DFT results

| crystal | symmetry | system | theory | volume [Å^3/atom] | experimental value |
|---|---|---|---|---|---|
| AgCuSnSe3 | Cm | -0.75% uniaxial strain along [100] | PBE+D3 | 25.4 | - |
| Al2GaN3 | P3m1 | (11-20) plane strained biaxially by -1% | PBEsol | 10.6 | - |
| Ag6GeCrS8 | Pm | - | PBEsol | 21.1 | - |
| In5Sb3As2 | I-4m2 | (001) plane strained biaxially by -1.5% | vdW-DF2 | 37.0 | - |
| Ge3Si | P-3m1 | uniaxial [0001] strain of -0.8% | PBE | 22.8 | - |
| CoNb | P-6m2 | - | LDA | 13.5 | - |
| Al4Co15 | P4/mmm | - | PBEsol | 11.2 | - |
| In3ScO6 | R3 | (0001) plane strained biaxially by +1.6% | MACE-MPA-0 (machine-learned potential) | 13.1 | - |
| Bi4SnTe7 | P-3m1 | (0001) plane strained biaxially by +3.6% | GFN1-xTB (tight binding) | 29.9 | - |
| NbTaAl2O8 | Cm | (001) plane strained biaxially by +2.4% | PET-MAD-S 1.6 (machine-learned potential) | 12.2 | - |
| elpasolite LuLiCs2Cl6 | - | - | PET-OMAD-S+D3(BJ) (machine-learned potential) | 25.7 | - |
| NiNa2Cl4 | I41/amd | spins antiparallel between neighbouring (001) planes | PBEsol | 22.6 | - |
| BaSrZr2O6 | I-42m | - | PBE | 14.7 | - |
| Al4Ni3Pt | P4/mmm | - | SevenNet-0 (machine-learned potential) | 12.7 | - |
| CuNa3I4 | R-3m | at a pressure of 1.5 GPa | PBEsol+U | 28.0 | - |
| α-dicalcium silicate | P-3m1 | - | SevenNet-0 (machine-learned potential) | 13.4 | Ca2SiO4 (P21/c): volume = 12.32 Å³/atom (diffraction) |
| B20 cobalt monogermanide | P213 | - | r2SCAN | 12.0 | - |
| Ti3ZrSi2Ge2 | Pm | (010) plane strained biaxially by +1.6% | r2SCAN | 16.5 | - |
| Cs2TlInF6 | Fm-3m | - | PBE | 22.3 | - |
| Pd3Nb4P8 | P-4m2 | at a pressure of 9 GPa | SevenNet-0 (machine-learned potential) | 14.8 | - |
| zirconium germanate | P2/c | - | MACE-MPA-0 (machine-learned potential) | 12.8 | ZrGeO4 (I41/a): volume = 10.41 Å³/atom (diffraction) |
| NbKSe2 | P63/mmc | (0001) plane strained biaxially by -2% | PBEsol | 21.4 | unstrained NbKSe2 (P63/mmc): volume = 22.34 Å³/atom (diffraction) |
| Zn3Ba2As2O2 | I4/mmm | - | SevenNet-0 (machine-learned potential) | 20.1 | - |
| rock-salt AgBr | Fm-3m | at 6 GPa | PET-OMat-S (machine-learned potential) | 22.2 | AgBr (Fm-3m) at ambient pressure: volume = 24.04 Å³/atom (diffraction) |
| Nb2CIn MAX phase | P63/mmc | - | PBEsol | 15.5 | - |
| CsNi2F7 | Cmmm | - | PBE+U | 15.7 | - |
| MoW2Si6 | C2/m | - | PET-MAD-S 1.6 (machine-learned potential) | 13.3 | - |
| CoMnB8 | P2/m | (001) plane strained biaxially by +3% | PBE | 7.6 | - |
| Ba2LiRbCl6 | P4/mmm | at a pressure of 3 GPa | SevenNet-0 (machine-learned potential) | 37.2 | - |
| InZnCuSb2 | Pmmm | at a pressure of 3 GPa | PET-OMat-S (machine-learned potential) | 22.4 | - |
| AlGa6As6Sb | Cm | at a pressure of 4 GPa | PET-MAD-S 1.6 (machine-learned potential) | 22.4 | - |
| simple cubic antimony | - | - | r2SCAN+D4 | 29.0 | volume = 31.55 Å³/atom (diffraction) |